{"formula": "Mg₃Zn₄O₇", "sg": "R3m, No. 160", "case": "ordered, space group R3m, 29% unlike pairs", "xc": "SevenNet-l3i5 (machine-learned potential)", "C44 [GPa]": 36.03, "Voigt-Reuss-Hill Poisson ratio ν_VRH": 0.348, "longitudinal sound velocity v_l (polycrystalline) [km s⁻¹]": 6.483, "isotropic aggregate V_S [km s⁻¹]": 3.133, "Debye temperature from elastic constants [K]": 453.7}
{"formula": "K₂NaYF₆", "sg": "Fm3̄m, No. 225", "xc": "r2SCAN", "calculated energy band gap [eV]": 7.32}
{"formula": "OsTcO₆", "sg": "P4/mmm, No. 123", "case": "uniaxially strained by +1% along [001]", "xc": "PBEsol", "average strain perpendicular to the loading direction [%]": -0.092}
{"formula": "B2 RbBr", "xc": "PBE0", "calculated minimum vertical band gap [eV]": 5.888, "measured": "RbBr (Fm-3m): band gap = 7.7 eV (single crystal)"}
{"formula": "Sr₃HfTiO₇", "sg": "I4mm, No. 107", "xc": "MS2", "hole eff. mass (directional harmonic avg.) [m₀]": 1.394}
{"formula": "orthorhombic BaCl₂", "sg": "Pnma, No. 62", "case": "(100)-plane biaxial strain: +1.5%, cell clamped out of plane", "xc": "PBEsol", "lowest ω_opt(Γ) (< 0 if imaginary) [cm^-1]": 27.45, "average high-frequency dielectric constant": 3.312, "isotropically averaged refractive index n(λ → ∞)": 1.820, "measured": "unstrained BaCl2 (α, Pnma): refractive index = 1.736"}
{"formula": "TiPb2S6", "sg": "P-3m1", "case": "+0.75% biaxial strain in the (0001) plane", "xc": "PBE+D3(BJ)", "atomic volume [Å3/atom]": 22.1}
{"formula": "InAlO₃", "sg": "Cm, No. 8", "case": "uniaxially strained by -2.25% along [001]", "xc": "PW91", "electron effective mass [m₀]": 0.25}
{"formula": "rhombohedral KNbO₃", "case": "uniaxially strained by +1% along [112̄0], zero transverse strain", "xc": "PBE", "remark": "without LO-TO splitting", "maximum zone-center phonon frequency (no LO-TO splitting) [cm^-1]": 588, "measured": "unstrained KNbO3 (R3m): highest zone-centre phonon = 600 cm⁻¹ (A1(TO) frequency)"}
{"formula": "Na₂BaMgPNO₈", "sg": "P3, No. 143", "case": "uniaxially strained by +3.6% along [112̄0]", "xc": "GLLB-SC", "remark": "doubtful", "hole eff. mass (directional harmonic avg.) [m₀]": 4.035}
{"formula": "TaAs", "sg": "I4₁md, No. 109", "xc": "r2SCAN+SOC", "B_0 [GPa]": 186}
{"formula": "MoReSn2S8", "sg": "P3m1", "case": "-2.4% uniaxial strain along [11-20]", "xc": "PBE+D3(BJ)", "N(E) within ~0.4 eV of E_F [states/eV per atom]": 0.232, "ΔE vs. the undeformed cell [meV/atom]": 4.436, "tension-positive uniaxial stress [GPa]": -3.188}
{"formula": "PtPd₂", "sg": "Cmcm, No. 63", "xc": "WC", "remark": "doubtful", "N(E) within ~0.4 eV of E_F [states/eV per atom]": 1.535}
{"formula": "Y3Sn6N11", "sg": "P4bm", "xc": "r2SCAN", "hole eff. mass (directional harmonic avg.) [m₀]": 1.391}
{"formula": "Si₃CGe₂", "sg": "P3m1, No. 156", "case": "(0001) plane strained biaxially by +3%", "xc": "PBEsol", "N(E) within ~0.2 eV of E_F [states/eV per atom]": 0.106}
{"formula": "CsH₂SbO₄", "sg": "P2₁, No. 4", "case": "(001) plane strained biaxially by -0.75%", "xc": "PBE+D3", "electron effective mass [m₀]": 0.63}
{"formula": "KYInTaO₆", "sg": "P4mm, No. 99", "xc": "PBE+D3(BJ)", "remark": "doubtful", "electron effective mass [m₀]": 0.44}
{"formula": "Ti₂InC", "sg": "P6₃/mmc, No. 194", "case": "(112̄0) plane strained biaxially by +1.5%", "xc": "PBEsol", "atomic volume [Å3/atom]": 15.0}
{"formula": "W₃Re", "sg": "Immm, No. 71", "case": "uniaxially strained by +4.5% along [001], zero transverse strain", "xc": "PBEsol", "nearest-neighbor distance averaged over all atoms [Å]": 2.718, "minimum first-shell distance around Re [Å]": 2.717, "longest Re bond length in the first coordination shell [Å]": 2.826}
{"formula": "Ba₂Mn₃As₂O₂", "sg": "I4̄m2, No. 119", "case": "uniaxially strained by -2% along [110]", "xc": "revPBE", "magnetic moment [μ_B/atom]": 0.47}
{"formula": "Cs₃BrI₂", "sg": "P4/mmm, No. 123", "xc": "PBEsol", "atomic volume [Å3/atom]": 43.4}
{"formula": "Nb6CN2", "sg": "P312", "xc": "SevenNet-0 (machine-learned potential)", "atomic volume [Å3/atom]": 14.0}
{"formula": "PdAuGe₂", "sg": "Pmn2₁, No. 31", "xc": "PBEsol", "atomic volume [Å3/atom]": 17.3}
{"formula": "Se", "sg": "P3₁21, No. 152", "case": "uniaxially strained by +1% along [0001]", "xc": "PBE+D3(BJ)", "lowest ω_opt(Γ) (< 0 if imaginary) [cm^-1]": 126.5}